DFT results

We ran revTPSS on a tin atom occupying an antimony lattice site in CdSb2O6 (space group P-31m) (1 out of 6) and found that its computed largest spacing between adjacent energy levels near the Fermi level is 1.582 eV and its computed gap between the highest occupied and lowest unoccupied levels is 0.000 eV. In experiments on undoped CdSb2O6 (P-31m), the band gap is 3.48 eV (powder, diffuse reflectance).
When a 2D sheet of Pb2CaBr6 is calculated with HSE06, the ionization potential (IP) is 7.6 eV.
We ran HSE06 on the (001) surface of CaSn2Bi2 (space group Cmcm) (9.2 Å film) and found that its work function is 3.8 eV.
We ran SCAN on Zn3Mg3Se4O2 (space group R32) and found that its computed energy band gap is 0.0 eV.
When Ir substituting for Co (next to 8 Si) in MoCo3Si5 (space group I-4m2) (1 in 12) is calculated with r2SCAN, the energy of substitution is -0.4 eV.
We ran r²SCAN+rVV10 on a neutral rhodium vacancy (site 3 of 4) in CuRh9Mn2 (space group P4/mmm) (relative to the pure elements, supercell of 48 atoms) (remark: doubtful: it includes the strain energy of another functional's geometry) and found that its E_f is 1.9 eV.
When a neutral Ca-on-Pt antisite in CaNiPt3O8 (space group R-3m) (26-atom cell, from the pure elements) is calculated with r2SCAN, the E_f is -3.2 eV.
When the (110) surface plane of Al2GeS (space group I-42d) (film 7.9 angstroms in thickness) is calculated with PBEsol, the ionization potential (IP) is 5.0 eV.
We ran PET-OMat-S (machine-learned potential) on Nb8InHgAl2C4 (space group Imm2) and found that its polycrystalline transverse sound velocity is 3.446 km s⁻¹ and its θD^el is 457.3 K.
We ran PBEsol on a neutral rhodium-on-scandium antisite defect in Ga3Pd2RhSc3 (space group P-62m) (cell size N_atoms = 27) and found that its N(E) within ~0.4 eV of EF is 0.575 states/eV per atom.
When Mg4WTe3O16 (space group C2) is calculated with r2SCAN (remark: doubtful), the hole effective mass (harmonic mean over directions) is 8.050 m_0.
We ran SevenNet-0 (machine-learned potential) on Sc3Rh2Pt (space group P4/mmm) and found that its V/N is 17 Å3/atom.